At the HSE06+BSE level, a 2D sheet of monoclinic HfPtS₃Se [Pm] (1 layer) shows an electron–hole binding energy of the lowest direct excitonic state of 0.644 eV and a lowest optically allowed excitonic transition energy of 1.331 eV.
At the HSE06+BSE level, a sheet of Pd3NiSe8 [C2/m] (1 layer) shows an electron–hole binding energy of the lowest direct excitonic state of 0.318 eV and a lowest optically allowed excitonic transition energy of 1.028 eV.
At the HSE06+BSE level, trigonal Cs₂Br₂ClF₃ [P3m1] shows an electron–hole binding energy of the lowest direct excitonic state of 3.459 eV.
According to HSE06+BSE, a (100)-oriented tetragonal SrB₂C₂ surface [P4/mbm] (5.4 Å film) has an electron–hole binding energy of the lowest direct excitonic state of 1.350 eV and a lowest optically allowed excitonic transition energy of 1.762 eV.
According to HSE06+BSE, the (010) surface of Ag3AuS2 [Ibam] (6.3 Å film) has an electron–hole binding energy of the lowest direct excitonic state of 0.906 eV and a lowest optically allowed excitonic transition energy of 2.152 eV.
According to HSE06+BSE, a (001)-oriented surface of tetragonal Rb₂PdH₂ (rubidium palladium hydride) [I4/mmm] (6.3 Å film) has an electron–hole binding energy of the lowest direct excitonic state of 0.848 eV and a lowest optically allowed excitonic transition energy of 0.886 eV.
At the HSE06+BSE level, the (111) surface of Li2PtH6 [Fm-3m] (3.8 Å film) shows an electron–hole binding energy of the lowest direct excitonic state of 1.854 eV and a lowest optically allowed excitonic transition energy of 3.750 eV.
According to HSE06+BSE, the (001) surface of LiLuS2 [I41/amd] (8.1 Å film) (remark: doubtful) has an electron–hole binding energy of the lowest direct excitonic state of 0.631 eV and a lowest optically allowed excitonic transition energy of 2.509 eV.
According to HSE06+BSE, cubic calcium difluoride [Fm-3m] has an electron–hole binding energy of the lowest direct excitonic state of 1.397 eV, a lowest photon energy hν with α ≥ 10 μm⁻¹ of 7.917 eV, a reflectance at 589 nm of 3.983 %, a refractive index at 589 nm of 1.499, a refractive index at 193 nm of 1.679 and an optical extinction coefficient at a wavelength of 193 nm of 0.000. Experimentally, CaF2 (Fm-3m) has an exciton binding energy of 1 eV (single crystal, from exciton peak to conduction band bottom, spectra accuracy about 0.6 eV, X-ray emission/quantum yield spectra) and a refractive index of 1.434 (at 589 nm).
At the HSE06+BSE level, a (010)-oriented orthorhombic Mg₃S₂Se surface [Immm] (5.3 Å film) shows an electron–hole binding energy of the lowest direct excitonic state of 0.833 eV.
According to HSE06+BSE, SrO2 [Pnma] has an electron–hole binding energy of the lowest direct excitonic state of 2.827 eV.
According to HSE06+BSE, LaScVAsO8 [I-4m2] (remark: doubtful) has an electron–hole binding energy of the lowest direct excitonic state of 1.359 eV and a lowest optically allowed excitonic transition energy of 4.030 eV.